Simulation summary

r²SCAN gives ScHfAu4 [P4/mmm] a density of 15.29 g/cm³, an energy above competing phases of 8 meV/atom, a cohesive energy of 4.77 eV/atom and a states at Fermi level of 0.22 per eV per atom.
PBEsol predicts that ScYTe6 [Amm2] has a density of 6.61 g/cm³, an energy above competing phases of 19 meV/atom and a states at Fermi level of 0.28 per eV per atom.
the Bethe-Salpeter equation (on r2SCAN's bands) predicts that SnGeF6 [R-3] has a binding energy of the lowest singlet exciton by the Bethe-Salpeter equation of 1.018 eV, a height of the first bright exciton above the lowest singlet of 0.000 meV, a separation of the lowest singlet from the first that isn't dark of 0.000 meV, a total oscillator strength of the first bright exciton of 6.58 per nm³, a best-polarised oscillator strength of the first bright exciton of 19.7 per nm³ and a height of the lowest singlet exciton above the lowest triplet of 1377.5 meV.
r2SCAN+rVV10 gives InLiSb2 [Pca2_1] a theoretical band gap of 0.1 eV.
strained cells' stresses (r2SCAN) gives stannite SnZnAg2S4 a longitudinal modulus, as AMSET was given it of 86 GPa.
r²SCAN predicts that the (110) surface of Cu3VO4 [Pmn21] has a surface energy of 0.4 J/m².
r²SCAN gives RhAlO3 [R3c] a formation energy of -2.1 eV per atom.
r²SCAN gives AgAlGeSe4 [I-4] a shear modulus of 19 GPa and a Young's modulus of 47 GPa.
r²SCAN gives SnZr3O8 [I-42m] an electronic permittivity of 4.94, a lowest optical vibration at Γ of 44 cm⁻¹, a highest vibration at Γ, with the longitudinal shift of 746 cm⁻¹ and a mean frequency of the polar vibrations of 77 cm⁻¹.
r2SCAN+rVV10 gives a (01-12) slab of Pt3NiGe4Te4 [R3] (spin-paired calculation) a surface energy of 1.2 J/m².
r2SCAN+U predicts that BaCu14O8 [Pban] has a density of 5.82 g/cm³ and an energy above competing phases of 9 meV/atom.
r²SCAN gives the (01-12) surface of Fe8Sn [R-3] a work function of 4.1 eV.
In experiments on ZnGeAs2 (I-42d), the density is 5.32 g/cm³ (chalcopyrite). r2SCAN+rVV10 predicts that chalcopyrite ZnGeAs2 has a density of 5.37 g/cm³, an energy above competing phases of -65 meV/atom and a cohesive energy of 3.18 eV/atom.
r²SCAN predicts that V3ON [R-3] has a volume of 10 Å³ per atom.
r²SCAN gives BiIrTi [F-43m] a volume of 21 Å³ per atom.
Boltzmann equation in r2SCAN predicts that Be2CuBS4 [I-42m] (temperature: 300) has a mean lattice thermal conductivity in r2SCAN at 300 K of 21.7 W/(m K), a lattice thermal conductivity in its worst direction at 300 K by the Boltzmann equation in r2SCAN of 21.33 W/(m K), a ratio of the best direction's lattice thermal conductivity to the worst's at 300 K by the Boltzmann equation in r2SCAN of 1.06, a mean width of the phonons, as a share of their frequency, at 300 K by the Boltzmann equation in r2SCAN of 0.83 % and a share of the lattice thermal conductivity that is tunnelling between modes at 300 K by the Boltzmann equation in r2SCAN of 0.87 %.
r²SCAN predicts that a (031) slab of Tc5Si3 [Pbam] has a surface energy of 2.0 J/m².
Experimentally, SiO2 (P3221) has a volume of 12.56 Å³/atom (298 K, diffraction). r²SCAN predicts that SiO2 [Pm] has a volume of 15 Å³ per atom.
r2SCAN+U with independent particles and r2SCAN+U's gap gives CuSr2O3 [Immm] a spread of the onset of absorption between polarisations of 1.12 eV, an electronic permittivity by independent particles of 5.19 and an absorption coefficient at 589 nm of 21.61 per μm.
r²SCAN gives TiPbRa2O6 [Amm2] an electrons' distance to the next band at their edge of 3.02 eV, a holes' least distance to the next band, among the states near their edge of 0.02 eV, a hole mass in the lightest direction of 1.51 mₑ, a hole mass in the heaviest direction of 2.92 mₑ, a distance from the holes' edge to the other spin's of 0.00 eV and a holes' distance to the next band at their edge of 0.05 eV.
Eliashberg theory (on r2SCAN's linear response, with PBEsol's spin-orbit correction) gives InTlCa2 [Fm-3m] (spin-orbit: if heavy) a superconducting temperature by isotropic Eliashberg theory in r2SCAN, with any correction for spin-orbit coupling of 0.8 K, a superconducting temperature by anisotropic Eliashberg theory in r2SCAN, with any correction for spin-orbit coupling of 0.8 K, an electron-phonon coupling λ of 0.56, a logarithmic mean energy of the phonons that couple in r2SCAN, with any correction for spin-orbit coupling of 6.4 meV, a Sommerfeld coefficient γ in r2SCAN, with any correction for spin-orbit coupling of 6.79 mJ/(mol K²) and a London penetration depth without defects in r2SCAN, with any correction for spin-orbit coupling of 43 nm.
r2SCAN+rVV10 predicts that NaLi2Ba3Ag2Po2Te6 [Cmm2] has a contrast of the reflectance between polarisations at 633 nm of 31 points and a redness a* less yellowness b* of 34.
r²SCAN predicts that Li6Zn2Ta5Sb5O30 [P1] has an energy above competing phases of 38 meV/atom.
r2SCAN+U predicts that Ni3B7O13I [R3c] has a density of 4.41 g/cm³ and an energy above competing phases of -38 meV/atom.